Compound & Symmetry & Method & Volume [Å³ per atom] & measured \\
\hline
CaPtGa & P63/mmc & r2SCAN meta-GGA & 21.2 & CaPtGa (Pnma): volume = 20.14 Å³/atom (diffraction) \\